ZrTiSi in Fmmm by r²SCAN → electron-phonon mass enhancement parameter λ 0.240, electronic mean free path at room temperature 7.733 nm
CdHg2MgTe4 in I-4, no. 82 by PBEsol → hole effective mass (harmonic mean over directions) 0.097 m0, Hill-averaged shear modulus GH 13.29 GPa, Young's modulus (Voigt–Reuss–Hill average) 35.90 GPa, second-order elastic constant C11 50.31 GPa, second-order elastic constant C12 34.70 GPa
B1 CdS, +0.5% uniaxial strain along [110] by r²SCAN → volume per atom 20.4 A^3/atom [expt.: unstrained CdS (F-43m): volume = 24.81 Å³/atom (diffraction)]
FrK3I4 in Cmmm, no. 65 by HISS+SOC → wavenumber of the lowest-lying optical phonon at the Brillouin zone centre (negative if imaginary) 24.88 cm-1
CdZn3O4 in P-4m2, no. 115, -0.5% uniaxial strain along [001] by r²SCAN → wavenumber of the lowest-lying optical phonon at the Brillouin zone centre (negative if imaginary) 64.67 cm-1
ZnGePAs in Cc, no. 9 by PBEsol → elastic-constant Debye temperature TD 367.9 K
ScGaAl2N4 in P3m1, no. 156, -1% uniaxial strain along [0001] by r2SCAN+D3(BJ)-ATM → calculated smallest direct gap 3.602 eV
Pb7Si3 in R3m, no. 160 by BEEF-vdW → D(E) averaged from about 0.2 eV below to about 0.2 eV above EF 0.460 states/eV per atom
HgZnSe2 in Pna2_1, no. 33 by MACE-MPA-0 (machine-learned potential) → elastic-constant Debye temperature TD 183.2 K
LuSbO4 in P2/c, no. 13 by PBEsol → total (electronic + ionic) dielectric constant 16.2
Ga3AlN4 in I-42m, no. 121, -3% uniaxial strain along [001] by PBEsol (remark: without LO-TO splitting) → highest Γ-point phonon frequency 710 cm-1
Cs2MgI3Cl in Immm, no. 71 by PBEsol → enthalpy of formation -1.65 eV per atom
Hf2ZrIr6Pt3 in C2/m, no. 12 by r²SCAN → D(E) averaged from about 0.4 eV below to about 0.4 eV above EF 0.472 states/eV per atom, highest Γ-point phonon frequency of the simulation cell 214.3 cm-1, enthalpy of mixing ΔH_mix from the P4/mmm end members ZrIr2Pt and HfIr2Pt 0.524 meV/atom
BPS4 in I222 by GW (G₀W₀@r2SCAN) → calculated band gap Eg 3.82 eV [expt.: BPS4 (alloy, Ibam): band gap = 3.3 eV (UV-vis-NIR spectroscopy)]
In2Al3P4As in R3m, no. 160 by r²SCAN → unit cell dimension a 4.014 Å, length of lattice vector c 49.47 Å, theoretical density 3.675 g/cm^3, mean NN distance 2.434 Å
HfSi2O6 in Cm, no. 8, on the lattice of HfTi2O6 by r²SCAN → wavenumber of the lowest-lying optical phonon at the Brillouin zone centre (negative if imaginary) -164.7 cm-1, mean electronic dielectric constant ε∞ 3.828, direction-averaged n(0) 1.957
InAlPSb in Pmc2_1, no. 26 by HSE06 → calculated band gap Eg 1.07 eV
AgNaSn2Br6 in R3, no. 146 by PBEsol (remark: without LO-TO splitting) → highest Γ-point phonon frequency 159 cm-1
zinc-blende CdTe in F-43m, no. 216 by LDA → volume per atom 32.6 A^3/atom [expt.: volume = 34.01 Å³/atom (diffraction)]
HgMoO4 in C2/c, no. 15 by r2SCAN+D3(BJ) → volume per atom 13.6 A^3/atom [expt.: volume = 13.58 Å³/atom (diffraction)]
SrCaC2O6 in R-3, no. 148 by SCAN+rVV10 → enthalpy of formation -2.52 eV per atom
ScTa3Zr2 in P-62m, no. 189, on the lattice of ScHf3Zr2 by r²SCAN → D(E) averaged from about 0.2 eV below to about 0.2 eV above EF 1.208 states/eV per atom, free-carrier plasma energy averaged over all directions 3.143 eV, ħω_p,ab 2.837 eV, c-axis Drude plasma frequency 3.679 eV, ρ0λ averaged over transport directions 13.72 10⁻¹⁶ Ω m², bulk resistivity × MFP, basal plane 18.32 10⁻¹⁶ Ω m²
Au7Cu in Fm-3m, no. 225 by EAM (force field) → bulk modulus B 165 GPa
Li5TaO5 in C2/m, no. 12 by HSE06 → calculated band gap Eg 5.44 eV